DFT results

When O3Sn2Sr3Te3 (#160) is calculated with DFT-r2SCAN, the ρ is 5.37 g/cm³, the energy relative to competing phases is 65 meV per atom and the E_coh is 4.33 eV atom⁻¹.

When Bi2CaMn2 (#11) is calculated with DFT-r2SCAN, the DOS effective mass of electrons mde is 1.44 m₀, the minimum directional electron effective mass is 0.46 m₀, the heaviest principal electron mass is 3.26 m₀, the energy separation to the next conduction band at the CBM is 0.12 eV, the m*_DOS,h is 1.60 m₀ and the minimum eigenvalue of the hole effective-mass tensor is 0.23 m₀.

When HoP2Ru2 (#139) is calculated with DFT-r2SCAN (remark: 4f levels left out), the calculated band gap is 0.00 eV.

When beta-tin-type indium monoantimonide (#119) is calculated with DFT-r2SCAN, the average volume per atom is 27.6 Å^3/atom. As measured, InSb (F-43m) has a volume of 33.98 Å³/atom (diffraction).

We ran r2SCAN+rVV10 on HfMgS4Tl2 (#15) and found that its electron effective mass is 0.64 m₀.

We ran PBEsol, from the optical spectrum on Ba2Bi2Pt (#71) (wavelength: 633, thickness: 10) and found that its ωp,intra is 1.88 eV.

We ran DFT-r2SCAN on ordered TiNI0.5Br0.5 (#25) and found that its average volume per atom is 20.3 Å^3/atom.

We ran r2SCAN+rVV10 on NaPbLaCl6 (P3) and found that its heat of formation is -2.25 eV atom⁻¹.

We ran DFT-r2SCAN on CdOZr3 (#221) and found that its ρ is 7.40 g/cm³, its energy relative to competing phases is 87 meV per atom, its E_coh is 5.36 eV atom⁻¹ and its D(EF) is 0.98 per eV per atom.

We ran DFT-PBEsol on rock-salt zinc monoxide (#225) and found that its calculated band gap is 0.88 eV. Experimentally, ZnO (P63mc) has a band gap of 3.24 eV (powder, diffuse reflectance).

When CsF6LuRb2 (#7) is calculated with DFT-r2SCAN, the magnetic moment per atom is 0.00 μB/atom.

We ran DFT-r2SCAN on ordered Ta0.5Nb0.5OCl2 (#2) and found that its high-frequency dielectric constant is 4.95.

When NaAuO2 (sodium aurate) (#63) is calculated with DFT-r2SCAN, the ρ is 7.13 g/cm³, the energy relative to competing phases is 51 meV per atom and the E_coh is 3.40 eV atom⁻¹.

When La2O4Sr (#62) is calculated with DFT-r2SCAN, the high-frequency dielectric constant is 4.18, the min ω_opt(Γ) is 51 cm⁻¹, the maximum zone-center phonon frequency with LO-TO splitting is 568 cm⁻¹ and the average frequency ω_avg of the polar lattice vibrations is 121 cm⁻¹.

We ran DFT-r2SCAN on Li2O2 (dilithium peroxide) (#62) and found that its static relative permittivity is 8.5.

When B2PrRh3 (#191) is calculated with the free ion's multiplets, the μ_eff (free f ion, 300 K) is 3.6 μB.

When CIY (#12) is calculated with r2SCAN+rVV10, the average volume per atom is 24.6 Å^3/atom. When it is measured, the volume is 24.03 Å³/atom (diffraction).

When bismutocolumbite (bismuth orthoniobate) is calculated with DFT-HSE06, the magnetic moment per atom is 0.00 μB/atom.

We ran DFT-r2SCAN on O6Pb2TaY (#225) and found that its electron effective mass is 0.31 m₀.

When Ba4ORb2 (#21) is calculated with r2SCAN+rVV10, the heat of formation is -0.77 eV atom⁻¹.

When Bi2ReZr6 (#189) is calculated with DFT-r2SCAN, the heat of formation is -0.36 eV atom⁻¹.

When LiP3Si2 (#44) is calculated with HSE06+D3, the calculated band gap is 0.71 eV.

When GaNaS2 (#122) is calculated with DFT-PBEsol, the magnetic moment per atom is 0.00 μB/atom.

We ran DFT-r2SCAN on ReTcTi (#164) and found that its energy relative to competing phases is 87 meV per atom, its E_coh is 6.54 eV atom⁻¹ and its D(EF) is 0.40 per eV per atom.